First-principles data

Q: What does DFT (PBEsol) give for GeSi₃O₈ (P2/m)?
A: The shortest distance from Si to its first shell of neighbours is 1.774 Å and the longest distance from Si to its first shell of neighbours is 1.813 Å.

Q: What does MACE-MPA-0 (machine-learned potential) give for Na3AgO (Pm-3m)?
A: The bulk modulus is 32 GPa.

Q: What does MS2 give for TiWCN (R3m) (at 12 GPa)?
A: The volume is 10 Å³/atom.

Q: What does DFT (PBEsol) give for tetragonal NaNbO₃ (P4/mbm) ((100)-plane biaxial strain: -1%)?
A: The energy relative to the unstrained cell is 2.975 meV/atom and the mean in-plane stress, positive in tension is -3.795 GPa.

Task: estimate the DFT (LDA) result for In₂Ga₂P₃Sb (Amm2).
Answer: volume 24 Å³/atom

Q: What does DFT (PBE) give for Cu7In3 (C2)?
A: The mean distance from the Cu site to its 12 nearest neighbours is 2.776 Å.

Task: estimate the rev-vdW-DF2 result for MoS₂ (molybdenum sulfide) (R3m) (at the lattice parameters of MoSe₂).
Answer: hole mass (harmonic mean over directions) 0.783 m_e
In experiments on unstrained MoS2 (2H, P63/mmc), the hole mass is 0.8 m_e (in the basal plane, 20 K, ARPES).

Q: What does DFT (PBEsol) give for AlB2-type TaB₂?
A: The bulk modulus is 319 GPa.
As measured, it has a bulk modulus of 336.3 GPa (AlB2-type hexagonal, powder, equation of state from high-pressure X-ray diffraction).

Task: estimate the DFT (PBE) result for intermetallic AgHgIn₆ (P6̄m2).
Answer: density of states within about 0.2 eV of the Fermi level 0.395 states/eV per atom

Q: What does PET-OMAD-S (machine-learned potential) give for SiO₂ (Ima2) (shear strain of +1.5% between the [001] and [100] directions)?
A: The energy relative to the unstrained cell is 0.266 meV/atom and the shear stress is 0.286 GPa.

Q: What does DFT (PBE) give for SrCo8P5 (Pmmn)?
A: The volume is 12 Å³/atom.

Task: estimate the DFT (PBEsol) result for wurtzite MgTe (P6₃mc) ((112̄0)-plane biaxial strain: +1%).
Answer: energy relative to the unstrained cell 1.037 meV/atom and mean in-plane stress, positive in tension 0.515 GPa

Q: What does DFT (PBEsol) give for Cs₂RuCl₆ (cesium ruthenium chloride) (Fm3̄m) (uniaxial strain ∥ [001]: -0.75%)?
A: The net magnetic moment is 0.2 μB/atom.

Task: estimate the SevenNet-0 (machine-learned potential) result for intermetallic TiW (Pm3̄m) (uniaxial strain ∥ [111]: +2.4%) (remark: without LO-TO splitting).
Answer: highest zone-center phonon frequency 167 cm-1

Task: estimate the DFT (r2SCAN) result for Na₃Ni₃CrO₈ (sodium nickel chromium oxide) (R3̄m).
Answer: net magnetic moment 0.3 μB/atom

Task: estimate the MEAM (force field) result for intermetallic MnFe₂Ni₉ (Cmmm).
Answer: volume 11 Å³/atom